Calculated properties

DFT (LDA) run on SbTe [Fm-3m], started as rocksalt finished: computed E_g = 0.0 eV
PBE0 run on MgZnTe2 [P3m1, No. 156] finished: computed E_g = 2.8 eV
DFT-HSE06 run on SiO2 [C2/c, No. 15], -2.25% biaxial (001) strain at constant perpendicular cell length finished: computed E_g = 7.4 eV; vs measured: unstrained SiO2 (amorphous, fused silica): band gap 9.0 eV (298 K)
DFT-PBEsol run on Sc5InN6 [C2/m] finished: computed E_g = 0.6 eV
DFT (LDA) run on Nb2Mo2Se5Te3 [Pm, No. 6], uniaxial strain ε = +1.6% along [001] finished: computed E_g = 0.0 eV
PBE0 run on KNbS3 [R3m, No. 160] finished: computed E_g = 1.8 eV
DFT-PBE run on TiTaW2Mo4 [R-3m, No. 166], +1% (0001) biaxial strain finished: computed E_g = 0.0 eV
HSE06@PBE run on AlBN2 [P-62m] finished: computed E_g = 3.8 eV
GW (G0W0@LDA) run on bromargyrite (AgBr) finished: computed E_g = 1.9 eV; vs measured: band gap 2.5 eV (powder, UV-vis diffuse reflectance)
DFT-r2SCAN run on LuSmIn2 [Fm-3m, No. 225] (remark: not the ground state) finished: computed E_g = 0.0 eV
HSEsol run on In2GaPAs2 [P3m1, No. 156], uniaxial strain ε = +1% along [0001] finished: computed E_g = 0.6 eV
DFT-HSE06 run on ScAlN2 [P3m1, No. 156] finished: computed E_g = 4.4 eV
DFT-PBEsol run on NaCl-type SnS (remark: doubtful: so small a gap may close between the k-points) finished: computed E_g = 0.0 eV; vs measured: SnS (orthorhombic, Pnma): band gap 1.08 eV
HSE06@PBE run on GeSi5N8 [I-4, No. 82], +4.5% biaxial (100) strain at constant perpendicular cell length finished: computed E_g = 4.4 eV
DFT (LDA) run on Zr3Al3C5 [P63/mmc, No. 194], at 6 GPa finished: computed E_g = 0.0 eV; vs measured: Zr3Al3C5 (P63/mmc) at ambient pressure: band gap 0 eV (metallic, no gap)
HSE06@PBE run on InGaN2 [P3m1, No. 156] finished: computed E_g = 1.1 eV; vs measured: In0.5Ga0.5N (alloy, wurtzite, P63mc): band gap 1.75 eV (film, 295 K, optical absorption)
DFT-PBEsol run on Sr4Te3Se [Pm-3m, No. 221], cell parameters taken from Ca4Te3Se finished: computed E_g = 1.2 eV
DFT-HSE06 run on Sr3TeO6 [R-3, No. 148] finished: computed E_g = 5.1 eV
RPBE run on Ni2GeSi [P21/m] finished: computed E_g = 0.0 eV
DFT-r2SCAN run on SrMn2As2 [P-3m1, No. 164], +2% biaxial (0001) strain at constant perpendicular cell length (remark: not the ground state) finished: computed E_g = 0.0 eV
DFT-PBE run on 3R-CuRhO2 finished: computed E_g = 0.7 eV; vs measured: optical gap 1.9 eV (roughly, at an unstated temperature, by diffuse reflectance, on a powder)
DFT-PBE run on AgPb4O4Cl, two-dimensional crystal, biaxial in-plane strain ε = +1% finished: computed E_g = 2.9 eV
GW (G0W0@PBE) run on PbTiO3 [Amm2, No. 38], +2% biaxial (001) strain at constant perpendicular cell length finished: computed E_g = 4.1 eV
DFT-PBEsol run on SrHfRu2Ge2 [Pmn21, No. 31], ε = +2% along [010], all other strain components zero finished: computed E_g = 0.0 eV